{"formula": "AlIn7P3Sb5", "sg": "P3m1", "case": "+2.4% biaxial strain in the (0001) plane", "xc": "PBEsol", "volume per atom [Å3/atom]": 31.1}
{"formula": "Cr3MgO7", "sg": "R-3", "xc": "PBE+U", "volume per atom [Å3/atom]": 11.5}
{"formula": "α-silicon nitride", "xc": "PBEsol", "volume per atom [Å3/atom]": 10.5, "experimental value": "volume = 10.49 Å³/atom (diffraction)"}
{"formula": "Ta2O5 (tantalum pentoxide)", "sg": "Cmmm", "xc": "PBEsol", "volume per atom [Å3/atom]": 13.8, "experimental value": "Ta2O5 (Pmmm): volume = 12.73 Å³/atom (diffraction)"}
{"formula": "CaGa2C2", "sg": "P2/m", "xc": "PBE", "volume per atom [Å3/atom]": 15.0}
{"formula": "inverse Heusler CoMn2Si", "xc": "PET-OMat-S (machine-learned potential)", "volume per atom [Å3/atom]": 11.1}
{"formula": "cubic lead hafnate", "case": "started as Pmmm", "xc": "PBE", "volume per atom [Å3/atom]": 14.4, "experimental value": "PbHfO3 (Pbam): volume = 14.12 Å³/atom (diffraction)"}
{"formula": "ZnNiZr6", "sg": "Pm-3", "case": "+0.8% uniaxial strain along [111]", "xc": "PBEsol", "volume per atom [Å3/atom]": 19.4}
{"formula": "SrPbTi2O6", "sg": "P4mm", "xc": "MACE-MPA-0 (machine-learned potential)", "volume per atom [Å3/atom]": 12.7}
{"formula": "shandite-type Sn2Co3S2", "case": "spins ferromagnetic", "xc": "PBEsol", "volume per atom [Å3/atom]": 15.0, "experimental value": "Sn2Co3S2 (R-3m): volume = 15.54 Å³/atom (diffraction)"}
{"formula": "AlGaHgTe4", "sg": "I-4", "xc": "PBEsol", "volume per atom [Å3/atom]": 31.6}
{"formula": "Al2O3 (alumina)", "sg": "R3m", "case": "+0.75% uniaxial strain along [11-20]", "xc": "PET-MAD-S 1.6 (machine-learned potential)", "volume per atom [Å3/atom]": 9.1, "experimental value": "unstrained Al2O3 (R-3c): volume = 8.48 Å³/atom (diffraction)"}